Task: estimate the PBE+U result for V2Sb2Ga2O9 (space group Pbam).
Answer: volume 13.8 Å³/atom

Q: What does rev-vdW-DF2 give for CdSnO2 (space group P4mm) (at 1 GPa)?
A: The volume is 16.8 Å³/atom.

Task: estimate the GGA-PBEsol result for vacancy-ordered double perovskite Cs2SnCl6 (space group Fm-3m).
Answer: volume 30.8 Å³/atom
When it is measured, the volume is 30.78 Å³/atom (diffraction).

Q: What does LDA give for Cd2Ni3Co3C2 (space group P4mm, No. 99) (+1.5% (110) biaxial strain) (remark: doubtful)?
A: The volume is 10.8 Å³/atom.

Task: estimate the r²SCAN result for GePN3 (space group Amm2, No. 38).
Answer: volume 11.8 Å³/atom

Q: What does MACE-MPA-0 (machine-learned potential) give for AlAgAs2P2 (space group C2, No. 5)?
A: The volume is 21.6 Å³/atom.

Q: What does LDA give for Ge7C (space group P3m1, No. 156)?
A: The volume is 19.8 Å³/atom.

Task: estimate the GGA-PBEsol result for O-form phosphoric anhydride.
Answer: volume 13.0 Å³/atom
Experiment gives P2O5 (Fdd2) a volume of 12.45 Å³/atom (diffraction).

Task: estimate the GGA-PBE result for ZrGe2SiO8 (space group Pmmm, No. 47).
Answer: volume 10.2 Å³/atom

Task: estimate the rigid-ion Morse (force field) result for SnZrO4 (space group Pnc2, No. 30).
Answer: volume 12.3 Å³/atom

Q: What does SevenNet-l3i5 (machine-learned potential) give for ordered Ta0.5Nb0.5P (space group Imm2, No. 44) (+1% (001) biaxial strain)?
A: The volume is 16.2 Å³/atom.

Task: estimate the GGA-PBE result for IrO2 (space group P42/mnm).
Answer: volume 10.8 Å³/atom
Measurements on it find a volume of 10.68 Å³/atom (diffraction).

Q: What does GGA-PBEsol give for ordered Mg0.5Zn0.5O (space group R-3m, No. 166) (uniaxial strain ε = +1% along [11-20])?
A: The volume is 9.6 Å³/atom.

Task: estimate the GFN1-xTB (tight binding) result for WMo3S6Se2 (space group P-6m2) (+1.5% uniaxial strain along [11-20]).
Answer: volume 18.2 Å³/atom

Task: estimate the GGA-PBE result for SnC (space group P63mc).
Answer: volume 16.4 Å³/atom

Task: estimate the rev-vdW-DF2 result for ordered W0.25Mo0.75Te2 (space group Pmm2, No. 25) (uniaxial strain ε = +1% along [100]).
Answer: volume 25.5 Å³/atom